## InGaPAs [I212121]
GGA-PBE results
lattice constant a: 5.853 Å
lattice constant b: 5.857 Å
lattice constant c: 11.63 Å
density: 4.838 g/cm³
mean distance to the nearest neighbour: 2.475 Å

## h-BN [P63/mmc], -3% biaxial strain in the (0001) plane
rev-vdW-DF2 results
lattice constant a: 2.436 Å
lattice constant c: 6.551 Å
density: 2.447 g/cm³
mean distance to the nearest neighbour: 1.407 Å
shortest distance from B to its first shell of neighbours: 1.407 Å
longest distance from B to its first shell of neighbours: 1.407 Å
measured: unstrained BN (hexagonal, P63/mmc): density 2.2 g/cm³; unstrained BN (hexagonal, graphite-like (B12), P63/mmc): a = 2.51, c = 6.69 Å

## AlB7P8 [P-6m2], at 3 GPa
PBE+D3(BJ) results
lattice constant a: 6.553 Å
lattice constant c: 6.402 Å
density: 2.444 g/cm³
mean distance to the nearest neighbour: 1.871 Å
shortest distance from B to its first shell of neighbours: 1.806 Å
longest distance from B to its first shell of neighbours: 1.892 Å

## ZnMn<sub>3</sub>S<sub>4</sub> [P-3m1], under 1.5 GPa pressure
GGA-PBE results
lattice constant a: 3.570 Å
lattice constant c: 11.84 Å
density: 4.554 g/cm³
mean distance to the nearest neighbour: 2.529 Å
mean distance from the Zn site to its 6 nearest neighbours: 2.536 Å

## AlTaO4 [Pbcn], -0.8% biaxial strain in the (010) plane
GGA-PBEsol results
lattice constant a: 4.436 Å
lattice constant b: 11.37 Å
lattice constant c: 4.725 Å
density: 7.581 g/cm³
mean distance to the nearest neighbour: 1.881 Å
shortest distance from Al to its first shell of neighbours: 1.865 Å
measured: AlTaO4 (Pbcn): a = 4.473, b = 11.308, c = 4.775 Å (diffraction, on the paper's own axes); unstrained AlTaO4 (alumotantite, Pbcn): density 7.47 g/cm³

## SnReSSe3 [P3m1], -2% biaxial strain in the (0001) plane
PBE+D3(BJ) results
lattice constant a: 3.444 Å
lattice constant c: 12.35 Å
density: 7.511 g/cm³
mean distance to the nearest neighbour: 2.584 Å
shortest distance from S to its first shell of neighbours: 2.416 Å
longest distance from S to its first shell of neighbours: 2.416 Å

## Ca<sub>5</sub>OSe<sub>4</sub> [I4/mmm], under 2 GPa pressure
GGA-PBEsol results
lattice constant a: 4.019 Å
lattice constant c: 27.80 Å
density: 3.935 g/cm³
mean distance to the nearest neighbour: 2.651 Å
shortest distance from Se to its first shell of neighbours: 2.698 Å
longest distance from Se to its first shell of neighbours: 3.078 Å

## In6WO12 [R-3], +1.5% biaxial strain in the (0001) plane
GGA-PBEsol results
lattice constant a: 9.643 Å
lattice constant c: 8.823 Å
density: 7.465 g/cm³
mean distance to the nearest neighbour: 2.035 Å
shortest distance from W to its first shell of neighbours: 1.935 Å
longest distance from W to its first shell of neighbours: 1.935 Å
measured: unstrained In6WO12 (R-3): a = 9.472, c = 8.939 Å (diffraction)

## MgCd<sub>2</sub>Hg<sub>3</sub>Se<sub>6</sub> [P3m1], +2% uniaxial deformation along [1-100]
GGA-PBEsol results
lattice constant a: 4.368 Å
lattice constant c: 20.92 Å
density: 6.466 g/cm³
mean distance to the nearest neighbour: 2.631 Å
shortest distance from Se to its first shell of neighbours: 2.584 Å
longest distance from Se to its first shell of neighbours: 2.670 Å

## Ti<sub>3</sub>N<sub>2</sub>O<sub>3</sub> [Cmc2<sub>1</sub>], +0.8% isotropic strain within the (001) plane
GGA-PBE results
lattice constant a: 3.787 Å
lattice constant b: 9.999 Å
lattice constant c: 9.985 Å
density: 3.858 g/cm³
mean distance to the nearest neighbour: 1.938 Å
shortest distance from O to its first shell of neighbours: 1.922 Å

## CsLuS<sub>2</sub>O<sub>8</sub> [C2/m], +1.5% isotropic strain within the (100) plane
GGA-PBE results
lattice constant a: 9.320 Å
lattice constant b: 5.498 Å
lattice constant c: 8.940 Å
density: 3.625 g/cm³
mean distance to the nearest neighbour: 1.695 Å
shortest distance from Cs to its first shell of neighbours: 3.357 Å

## KLiTaNbO6 [R3]
GGA-PBEsol results
lattice constant a: 5.559 Å
lattice constant c: 13.94 Å
density: 5.555 g/cm³
mean distance to the nearest neighbour: 1.997 Å

## In<sub>3</sub>P<sub>2</sub>As [P3m1], +1.5% isotropic strain within the (0001) plane
DFT-LDA results
lattice constant a: 4.228 Å
lattice constant c: 10.11 Å
density: 5.104 g/cm³
mean distance to the nearest neighbour: 2.546 Å
shortest distance from As to its first shell of neighbours: 2.597 Å
longest distance from As to its first shell of neighbours: 2.607 Å

## MgZn<sub>5</sub>O<sub>6</sub> [P3m1], +3% uniaxial deformation along [1-100]
GGA-PBEsol results
lattice constant a: 3.310 Å
lattice constant c: 15.44 Å
density: 5.180 g/cm³
mean distance to the nearest neighbour: 1.979 Å
shortest distance from O to its first shell of neighbours: 1.968 Å
longest distance from O to its first shell of neighbours: 1.991 Å

## ZrTi3Si4 [P21/m], +1.5% uniaxial strain along [010]
r2SCAN meta-GGA results
lattice constant a: 6.607 Å
lattice constant b: 3.731 Å
lattice constant c: 10.15 Å
density: 4.607 g/cm³
mean distance to the nearest neighbour: 2.515 Å
shortest distance from Zr to its first shell of neighbours: 2.645 Å

## MgSn<sub>3</sub>O<sub>4</sub> [P4mm]
rev-vdW-DF2 results
lattice constant a: 3.870 Å
lattice constant c: 9.576 Å
density: 5.147 g/cm³
mean distance to the nearest neighbour: 2.147 Å

## Ge<sub>3</sub>Si<sub>3</sub>N<sub>8</sub> [Imm2], -1.5% isotropic strain within the (001) plane
GGA-PBEsol results
lattice constant a: 5.567 Å
lattice constant b: 5.590 Å
lattice constant c: 8.109 Å
density: 5.452 g/cm³
mean distance to the nearest neighbour: 1.851 Å
shortest distance from Ge to its first shell of neighbours: 1.852 Å

## Al2NP [P3m1]
GGA-PBEsol results
lattice constant a: 3.460 Å
lattice constant c: 5.765 Å
density: 2.750 g/cm³
mean distance to the nearest neighbour: 2.025 Å
shortest distance from P to its first shell of neighbours: 2.247 Å
longest distance from P to its first shell of neighbours: 2.359 Å

## Sr2ZrSnO6 [C2/m], -0.75% biaxial strain in the (001) plane
GGA-PBE results
lattice constant a: 9.989 Å
lattice constant b: 5.787 Å
lattice constant c: 5.857 Å
density: 5.768 g/cm³
mean distance to the nearest neighbour: 2.173 Å
shortest distance from Sn to its first shell of neighbours: 2.079 Å

## Nb<sub>2</sub>SSe<sub>2</sub>Te [P3m1], -0.5% isotropic strain within the (0001) plane
PBE+D3(BJ) results
lattice constant a: 3.423 Å
lattice constant c: 12.64 Å
density: 6.518 g/cm³
mean distance to the nearest neighbour: 2.576 Å
shortest distance from Nb to its first shell of neighbours: 2.442 Å
longest distance from Nb to its first shell of neighbours: 2.594 Å

## Co<sub>3</sub>NiSi<sub>8</sub> [Pm-3m], under 8 GPa pressure
GGA-PBEsol results
lattice constant a: 5.268 Å
density: 5.228 g/cm³
mean distance to the nearest neighbour: 2.278 Å
shortest distance from Ni to its first shell of neighbours: 2.296 Å
longest distance from Ni to its first shell of neighbours: 2.296 Å
change in volume: -3.801 %

## CuGaSeTe [Cc]
GGA-PBEsol results
lattice constant a: 8.176 Å
lattice constant b: 8.176 Å
lattice constant c: 7.027 Å
density: 5.865 g/cm³
mean distance to the nearest neighbour: 2.442 Å
β of the conventional cell: 125.0 °

## Zr2NbN3 [P-3m1]
GGA-PBEsol results
lattice constant a: 3.183 Å
lattice constant c: 7.750 Å
density: 7.749 g/cm³
mean distance to the nearest neighbour: 2.237 Å
shortest distance from Nb to its first shell of neighbours: 2.216 Å
longest distance from Nb to its first shell of neighbours: 2.216 Å

## ScGaAl<sub>2</sub>O<sub>6</sub> [R3]
GGA-PBE results
lattice constant a: 5.001 Å
lattice constant c: 13.67 Å
density: 4.451 g/cm³
mean distance to the nearest neighbour: 1.917 Å